Simulation summary

HSE06 gives RaP$_{2}$O$_{6}$ (space group P$\bar{3}$1m) (fixed RaAs$_{2}$O$_{6}$ cell) an average nearest-neighbor distance of 1.900 angstrom and a mean distance d$_{avg}$ of the 6 nearest atoms from the P site of 1.783 angstrom.
PBEsol predicts that SrYF5 (space group C2/c) has an E$_{form}$ of -4.09 eV atom⁻¹.
LAK predicts that germanium diselenide (space group I$\bar{4}$2d) has a computed lowest direct bandgap of 2.313 eV. In the lab, GeSe2 (P21/c) shows a band gap of 2.74 eV (at an unstated temperature).
PBEsol gives a sheet of ZnIn2O4 a DOS within ~0.2 eV of E$_{F}$ of 0.181 states/eV per atom and an average in-plane Young's modulus Y$_{2D}$ of 130.4 N/m.
SCAN+rVV10 predicts that ScPt5Sb (space group P4/mmm) (at 1.5 GPa) has a DOS within ~0.2 eV of E$_{F}$ of 0.183 states/eV per atom.
AM05 gives Sn3Sb (space group I-42d) an atomic volume of 27.8 Å^3/atom.
PBEsol gives Ta2VFe3 (space group R-3m) (spins 120° order) a lattice parameter a of 4.877 angstrom, a c of 11.20 angstrom, a ρ of 12.53 g/cc and an average nearest-neighbor distance of 2.461 angstrom.
PET-OMat-S (machine-learned potential) gives Y3TiN (space group Pm-3m) a bulk modulus K of 73 GPa.
TM gives B19 MoPt a DOS within ~0.2 eV of E$_{F}$ of 0.701 states/eV per atom and an average v$_{F}$ of 3.773 10⁵ m/s.
HSE06 gives Zn$_{3}$Ga$_{3}$Si$_{2}$TaO$_{14}$ (space group P321) a computed lowest direct bandgap of 4.665 eV.
LDA predicts that nickeline (nickel arsenide) (+2.25% biaxial strain parallel to (0001)) has an atomic volume of 13.9 Å^3/atom. In the lab, unstrained NiAs (P63/mmc) shows a volume of 14.07 Å³/atom (diffraction).
r²SCAN+rVV10 predicts that SnMoSe4 (space group Cm) (at 2 GPa) has an atomic volume of 22.3 Å^3/atom.